Computed values

With PBEsol, we obtain for AlGaSe3 (space group Pmm2) (superlattice, 2/2 stacking) an E_f of -0.7 eV per atom.
With AM05, we obtain for KCl (potassium chloride) a mean atomic volume of 32 Å^3/atom. As measured, KCl (Fm-3m) has a volume of 31.15 Å³/atom (diffraction).
Calculations on CsNaZn2P2 (space group P4mm) with HSE06 yield a mean atomic volume of 25 Å^3/atom.
Calculations on KNaIn2As2 (space group Cm) (superlattice, 1/1 stacking) with PBEsol yield a mean atomic volume of 29 Å^3/atom.
With PET-OMat-S (machine-learned potential), we obtain for TaAlSi (space group Pmn2_1) (superlattice, 2/2 stacking) a G_H of 58.58 GPa, a Young's modulus (Voigt–Reuss–Hill average) of 155.2 GPa, a largest normal-mode wavenumber at the simulation cell's Brillouin-zone center of 384.2 cm^-1, a Poisson's ratio (Voigt–Reuss–Hill average) of 0.325, a longitudinal sound speed in the polycrystalline material of 5.183 km s⁻¹ and a v_t (polycrystal) of 2.639 km s⁻¹.
Calculations on BaSrMgZnN (space group Pmmm) (superlattice, 3/3 stacking) with HSE12 yield a N(E) within ~0.4 eV of E_F of 0.535 states/eV per atom.
With HSE06, we obtain for SrCdBiH (space group P4/nmm) a median photon energy of the optical transitions of 3.483 eV.
With PET-MAD-S 1.6+D3(BJ) (machine-learned potential), we obtain for BaAt2 (space group P-3m1) an E_f of -1.9 eV per atom.
With r²SCAN, we obtain for δ-AuSn (space group P63/mmc) an E_f of -0.1 eV per atom. In the lab, AuSn (P63/mmc) shows a formation enthalpy of -30.5 kJ/mol, or -0.158 eV per atom (at 273 K, by metal solution calorimetry).
With HSE06, we obtain for BaSr2TeS2 (space group Cc) an E_f of -2.2 eV per atom.
With r²SCAN, we obtain for Y2SnGe (space group C2/m) (superlattice, 2/2 stacking) a N(E) within ~0.4 eV of E_F of 0.484 states/eV per atom.
Calculations on In4HgSeS2 (space group P2/m) with r²SCAN yield an average distance from S to its 6 nearest neighbors of 2.859 Å.
With PBEsol, we obtain for NaLiCa2Cl6 (space group R3) (superlattice, 2/2 stacking) a direction-averaged hole mass m_h (harmonic mean) of 1.382 m_e.
Calculations on Mg2Co2Ga3 (space group C2/m) with r²SCAN yield a N(E) within ~0.4 eV of E_F of 0.563 states/eV per atom.
With AM05, we obtain for Mn2FeAl (space group P4/mmm) a magnetic moment of 1.4 Bohr magnetons per atom.
Calculations on Tl2Al2P2SbAs (space group Pmm2) (superlattice, 1/1 stacking) with PET-OMat-S+D3(BJ) (machine-learned potential) yield a mean atomic volume of 27 Å^3/atom.